Calculated properties

| compound | space group | case | theory | remark | result | experimental value |
|---|---|---|---|---|---|---|
| W7Rh6 | R-3m | - | MS-B86bl | doubtful: it includes the strain energy of another functional's geometry | ΔEf 0.0 eV atom⁻¹ | - |
| barium chromate(VI) | I41/a | at p = 2.5 GPa | DFT (PBEsol) | - | hole eff. mass (directional harmonic avg.) 2.155 m_0 | - |
| InAl3As3P | Amm2 | +1.5% shear strain between [100] and [001] | PBE0 | - | energy at which optical absorption first reaches 10 per micrometre 3.730 eV; spectral reflectance at 589 nm 24.03 %; real part of the complex refractive index at 589 nm 2.923; absorption index k at 589 nm 0.000; real part of the complex refractive index at 193 nm 2.135; absorption index k at 193 nm 3.000 | - |
| PbAg2GeS3Se | P21 | - | DFT (r2SCAN) | - | ΔEf -0.4 eV atom⁻¹ | - |
| Y2SnC | P63/mmc | - | DFT (r2SCAN) | - | ΔEf -0.7 eV atom⁻¹ | - |
| Sn8GeSi7 | P-4 | - | mBEEF | doubtful: it includes the strain energy of another functional's geometry | ΔEf 0.2 eV atom⁻¹ | - |
| PSeF3 | Pmn21 | at p = 8 GPa | AK13 | - | computed lowest direct band-gap energy E_dir 4.886 eV | - |
| C14H4I6N4 | P-1 | - | optPBE-vdW | doubtful | electron band mass 5.46 m_0 | - |
| Ge4SnSTe4 | R-3m | - | DFT (r2SCAN) | - | ΔEf 0.0 eV atom⁻¹ | - |
| VSn2PtS8 | P-3m1 | ferromagnetic (10-10) sheets with alternating magnetization | r2SCAN+rVV10 | - | electronic DOS in a window of about ±0.4 eV centered on the Fermi energy 0.293 states/eV per atom; maximum spin magnetic moment on a single atom 1.163 μ_B; energy relative to the ferromagnetically initialized configuration 61.87 meV per V atom | - |
| ZrNbCoSi2 | I-4m2 | - | DFT (PBEsol) | - | polycrystalline transverse sound velocity 2.902 km/s; Debye temperature ΘD from the average sound velocity 389.5 K | - |
| SbGaF6 | R-3 | - | DFT (r2SCAN) | - | atomic volume 14 A^3/atom | - |
| Pd6SiC2 | P-6 | - | DFT (LDA) | doubtful: it includes the strain energy of another functional's geometry | ΔEf 0.2 eV atom⁻¹ | - |
| InAl3As2P2 | P3m1 | - | OFR2 | - | hole eff. mass (directional harmonic avg.) 0.332 m_0 | - |
| Zr2ZnO | Cmcm | - | hybrid DFT (HSE06) | - | ΔEf -1.4 eV atom⁻¹ | - |
| ZrAl5C4 | P3m1 | - | DFT (PBEsol) | - | ΔEf 0.1 eV atom⁻¹ | - |
| Pb5CdSe3Te3 | P3m1 | - | hybrid DFT (HSE06) | - | atomic volume 31 A^3/atom | - |
| C5H3IN2O2 | P1 | at p = 4 GPa | vdW-DF-cx | - | computed lowest direct band-gap energy E_dir 1.394 eV | - |
| β-tellurium(IV) oxide | - | -1.6% axial strain in the [001] direction | DD-r2SCANH | - | computed E_gap 4.1 eV | unstrained TeO2 (Pbca): optical gap 3.7 eV (optical absorption) |
| TiPt2Al5 | I4/mmm | - | BEEF-vdW | - | electronic DOS in a window of about ±0.2 eV centered on the Fermi energy 0.314 states/eV per atom | - |
| LaPt3Ge | P4mm | - | DFT (r2SCAN) | - | lowest optical phonon frequency at Γ (imaginary shown as negative) 58.11 cm⁻¹ | - |
| SrPdSb3 | I4mm | - | hybrid DFT (HSE06) | - | atomic volume 27 A^3/atom | - |
| α-titanium(III) chloride | - | - | r2SCAN+rVV10 | - | crystal density 2.854 g/cc; mean NN distance 2.412 Å; a-axis lattice constant 5.969 Å; c 17.45 Å; average Ti-site bond length (6 nearest neighbors) 2.412 Å | density 2.71 g/cm³ (α, X-ray diffraction), a = 6.122, c = 17.5 Å (α, X-ray diffraction) |
| MnCoPd2Ni2 | P2/m | -1.5% axial strain in the [010] direction | DFT (PBEsol) | - | total magnetic moment per atom 1.2 μB/atom | - |
| SrAg2S2 | I41/amd | - | SevenNet-0 (machine-learned potential) | - | atomic volume 25 A^3/atom | - |
| BaAgAsO4 | P-42c | - | SevenNet-0+D3(BJ) (machine-learned potential) | - | ΔEf -1.5 eV atom⁻¹ | - |
| Pt3Cu7 | Amm2 | - | EAM (force field) | - | Hill shear modulus 47.62 GPa; VRH Young's modulus 129.2 GPa; Poisson's ratio (Voigt–Reuss–Hill average) 0.357; speed of sound (longitudinal, polycrystalline) 3.901 km/s; polycrystalline transverse sound velocity 1.841 km/s; Debye temperature ΘD from the average sound velocity 268.1 K | - |
| Rb4CsI5 | Immm | - | PET-OMat-S+D3(BJ) (machine-learned potential) | - | lowest optical phonon frequency at Γ (imaginary shown as negative) 18.98 cm⁻¹ | - |
| tetragonal lead tetroxide | - | -3.6% strain along the [110] axis, no transverse cell relaxation | DFT (r2SCAN) | - | mean NN distance 2.186 Å; distance from lead to the closest atom in its first coordination shell 2.124 Å; largest Pb–ligand distance in the first coordination shell 2.333 Å | - |
| PbHg2Zn3Se6 | Pmm2 | lattice parameters set to CdHg2Zn3Se6 values | DFT (PBEsol) | - | median optical transition energy 3.956 eV | - |
| TiV2W | Immm | - | DFT (r2SCAN) | - | electronic DOS in a window of about ±0.2 eV centered on the Fermi energy 1.279 states/eV per atom; average band velocity magnitude at EF 3.197 10⁵ m/s | - |
| Pu4As3P | Pm-3m | - | DFT (r2SCAN) | - | electronic DOS in a window of about ±0.2 eV centered on the Fermi energy 1.420 states/eV per atom; spin polarization near the Fermi level 97.65 %; maximum spin magnetic moment on a single atom 5.028 μ_B | - |